Simulation summary

Compound	Space group	Case	Functional	Computed bandgap [eV]	expt.
2H-SiC	P63mc	+1% uniaxial strain along [0001]	HSE06@PBE	3.16	unstrained SiC (P63mc): band gap 3.33 eV (optical)
NiZnO4	Amm2	-	LDA	0.00	-
dicalcium germanide	P6_3/mmc	-	WC	0.00	-
ZrPt3Se8	P2/m	at 2 GPa	PBE+D3(BJ)	0.00	-
AlInPSb	Pmm2	+2.25% axial strain along [100] at fixed cross-section	HSE06@PBE	0.92	-
K2BiAsSnS6	P3	+3% (0001) biaxial strain	HSE06@PBE	1.66	-
Mn3SnC	Pm-3m	-1.2% biaxial strain in the (111) plane	GGA-PBEsol	0.00	unstrained Mn3SnC (Pm-3m): band gap 0 eV (a metal, no gap)
TaNbN2	P3m1	-2% uniaxial strain along [11-20]	rSCAN	0.00	-
hexagonal La2O3	P-3m1	-	WC	3.77	band gap 6.0 eV
Cd6S2SeTe3	Cm	-1% biaxial strain in the (001) plane	HSE06@PBE	1.33	-
CsCu3S2	P-3m1	-1.5% uniaxial strain along [1-100]	PBE+D3+SOC	1.89	-
Chevrel-phase Mo6NaSe8	-	at a pressure of 8 GPa	GFN1-xTB (tight binding)	0.00	-
Al2GaP3	P3m1	-	GW (G0W0@PBE)	2.21	-
VTiO4	I-4m2	-1% (110) biaxial strain	PBEsol+U	0.00	-
AlBi3O6	Imm2	-	HSE06@PBE	2.14	-
VSiC2	P6_3mc	-	GGA-PBE	0.00	-
HfSe2	-	sheet, +1% biaxial strain in its plane	HSE	1.34	-
ZnCdSSe	Pmm2	+1.6% (001) biaxial strain	GW (G0W0@PBE)	1.62	Cd0.5Zn0.5S0.5Se0.5 (wurtzite, P63mc): band gap 2.45 eV (film, 300 K, optical transmission)
ZnCd2MgO4	Amm2	-	TPSS	0.47	-
tetragonal zinc difluoride	-	-	r²SCAN	4.21	band gap 7.0 eV
Pd	Fm-3m	at 6 GPa	revPBE	0.00	Pd (Fm-3m) at ambient pressure: band gap 0 eV (a metal, no gap)
bismuth trioxide	P-3m1	-	PBE+D3(BJ)	1.07	Bi2O3 (α, monoclinic, P21/c): band gap 2.8 eV
LaNaCs2F6	Fm-3m	-	PBE0@PBE	9.36	-
KSbO2	R-3m	-	HSE06@PBE	1.06	-